First-principles data

## Ru5CuAl6 (space group Cmmm), -3.6% uniaxial strain along [001]
DFT (PBEsol) results
average DOS within approximately ±0.4 eV of the Fermi level: 0.496 states/eV per atom
energy relative to the unstrained structure: 13.97 meV atom⁻¹
stress along the uniaxial loading direction (positive for tension): -9.802 GPa

## Ta2ZrHfO8 (space group Pmmm)
r2SCAN meta-GGA results
average DOS within approximately ±0.4 eV of the Fermi level: 0.350 states/eV per atom

## Zr2GeSiTe8 (space group Pmmm)
r2SCAN meta-GGA results
average DOS within approximately ±0.4 eV of the Fermi level: 0.572 states/eV per atom

## hexagonal pentatitanium trisilicide
DFT (PBE) results
remark: doubtful: the average over energy may be far from the value at the Fermi level itself, and can even change the other way
average DOS within approximately ±0.4 eV of the Fermi level: 0.689 states/eV per atom

## PbSiCSn (space group P3m1), at 8 GPa
rev-vdW-DF2 results
average DOS within approximately ±0.4 eV of the Fermi level: 0.335 states/eV per atom

## Al6Ni2PtRh3 (space group P4mm), -1.5% biaxial strain in the (001) plane
r2SCAN meta-GGA results
average DOS within approximately ±0.4 eV of the Fermi level: 0.354 states/eV per atom
energy relative to the unstrained structure: 2.148 meV atom⁻¹
average in-plane stress (σxx + σyy)/2 (tensile > 0): -1.938 GPa

## Ag3LaBa2O7 (space group Pmmm)
r2SCAN+rVV10 results
average DOS within approximately ±0.4 eV of the Fermi level: 0.187 states/eV per atom

## Ir3CaSrO8 (space group R3m)
PBE+rVV10L results
remark: doubtful: the average over energy may be far from the value at the Fermi level itself, and can even change the other way
average DOS within approximately ±0.4 eV of the Fermi level: 0.474 states/eV per atom

## Sn3TiSe8 (space group C2/m)
r2SCAN+D3(BJ) results
remark: doubtful
average DOS within approximately ±0.4 eV of the Fermi level: 0.162 states/eV per atom

## MnNbP (space group Pnma), -3% uniaxial strain along [010]
DFT (PBE) results
average DOS within approximately ±0.4 eV of the Fermi level: 0.758 states/eV per atom
spin polarisation of the electronic states near the Fermi level: -39.60 %
largest local magnetic moment (spin contribution): 1.255 μB
energy relative to the unstrained structure: 3.632 meV atom⁻¹
stress along the uniaxial loading direction (positive for tension): -3.217 GPa
observed: unstrained MnNbP (Pnma): ordered moment = 1.2 μB (for Mn)

## Mo3NbTa4C4 (space group Pm)
r2SCAN+rVV10 results
average DOS within approximately ±0.4 eV of the Fermi level: 0.385 states/eV per atom

## CuMn5Se6 (space group R-3)
RPBE results
remark: not the ground state
average DOS within approximately ±0.4 eV of the Fermi level: 0.602 states/eV per atom
spin polarisation of the electronic states near the Fermi level: 16.40 %
largest local magnetic moment (spin contribution): 3.990 μB